Calculations on ordered Cd<sub>0.2</sub>Zn<sub>0.8</sub>Se [R3m] with PBE yield an electron effective mass of 0.08 electron masses.
Calculations on AgCuO [Cmcm] (biaxially strained by -1.5% in the (100) plane) with PET-OMat-S (machine-learned potential) yield an energy relative to the unstrained cell of 1.260 meV/atom and a mean in-plane stress, positive in tension of -1.002 GPa.
With PBEsol, we obtain for Ga4SbAs3 [P-43m] a density of 5.376 g/cm³, a mean distance to the nearest neighbour of 2.490 Å, a lattice constant a of 5.781 Å and a mean distance from the Sb site to its 4 nearest neighbours of 2.587 Å.
With PET-MAD-S 1.6+D3(BJ) (machine-learned potential), we obtain for Sb2Te3 [R-3m] a volume of 32.9 Å³ per atom. In experiments on it, the volume is 31.97 Å³/atom (302 K, diffraction).
With PBE, we obtain for CdZn6O7 [C2/m] a lattice constant a of 10.29 Å, a lattice constant b of 3.097 Å, a lattice constant c of 9.413 Å, a density of 6.859 g/cm³, a mean distance to the nearest neighbour of 2.134 Å and a β of the conventional cell of 95.69 °.
Calculations on NbMo3 [Cmmm] with SevenNet-l3i5 (machine-learned potential) yield a lowest optical phonon at the zone centre (negative if imaginary) of 73.13 cm⁻¹.
Calculations on MnFeGa<sub>2</sub>F<sub>10</sub> [C2/m] with LDA (remark: doubtful: it includes the strain energy of another functional's geometry) yield a formation energy of -2.60 eV per atom.
With PBE+U, we obtain for Li<sub>3</sub>VF<sub>6</sub> [P2<sub>1</sub>/c] a largest spin moment on one atom of 1.900 μB.
Calculations on MgTi<sub>2</sub>O<sub>4</sub> [Fd-3m] with LDA (VWN) (remark: doubtful) yield a magnetic moment of 0.00 μB per atom.
Calculations on CdSnSiGeO<sub>7</sub> [P1] (ε_[010] = -1.2%, uniaxial) with r2SCAN yield a volume of 12.5 Å³ per atom.
With LDA, we obtain for Sb<sub>5</sub>Al<sub>2</sub>P<sub>2</sub>As<sub>5</sub> [R3m] a density of states within about 0.4 eV of the Fermi level of 0.286 states/eV per atom.
With HSEsol, we obtain for YSc<sub>2</sub>InN<sub>4</sub> [Pmm2] (biaxially strained by +2.4% in the (001) plane) a computed smallest direct gap of 1.724 eV.
With HSE06, we obtain for a sheet of GeSSe (on the lattice of SnSSe) (remark: doubtful) an ionization energy of 7.18 eV.
With rev-vdW-DF2, we obtain for GaBN<sub>2</sub> [Aem2] an electron effective mass of 0.54 electron masses.
Calculations on SnGeSi6 [R3m] with LDA yield an elastic Debye temperature of 478.5 K.
With PBE, we obtain for Cu<sub>2</sub>CoSnS<sub>4</sub> [Fmm2] (ε_[001] = +3%, uniaxial) a largest spin moment on one atom of 2.091 μB, an energy relative to the unstrained cell of 2.819 meV/atom and a uniaxial stress, positive in tension of 1.531 GPa.
Calculations on ZrPdSi<sub>2</sub> [Pmn2<sub>1</sub>] with PBEsol yield a volume of 15.4 Å³ per atom.
With PBE, we obtain for ScInAl<sub>2</sub>N<sub>4</sub> [Pm] (ε_[010] = +3.6%, uniaxial) a longest distance from N to its first shell of neighbours of 2.204 Å and a mean transverse strain of -1.076 %.
With WC, we obtain for Pb2CGe [R3m] an elastic constant C13 of 35.73 GPa, an elastic constant C33 of 96.95 GPa and an elastic constant C44 of 18.44 GPa.
With PBE0, we obtain for 4H-Si [P6<sub>3</sub>/mmc] (biaxially strained by +1% in the (11-20) plane) a computed smallest direct gap of 2.634 eV. In experiments on unstrained Si (Fd-3m), the smallest direct gap is 3.4 eV (298 K, at Γ).
Calculations on ZrReS3Te [P3m1] (+1.2% biaxial strain in the (0001) plane) with PBE yield a density of states within about 0.2 eV of the Fermi level of 0.757 states/eV per atom.
Calculations on RbNiCl<sub>3</sub> [P6<sub>3</sub>/mmc] (biaxially strained by -3% in the (0001) plane) with PBE yield a magnetic moment of 0.40 μB per atom.
Calculations on BaZr<sub>3</sub> [Fm-3m] with PBEsol (remark: doubtful) yield a density of states within about 0.2 eV of the Fermi level of 1.494 states/eV per atom and a mean Fermi velocity of 2.341 10⁵ m/s.
Calculations on IrCoPt<sub>2</sub>O<sub>6</sub> [Cmmm] with PBE+U yield a formation energy of -1.01 eV per atom.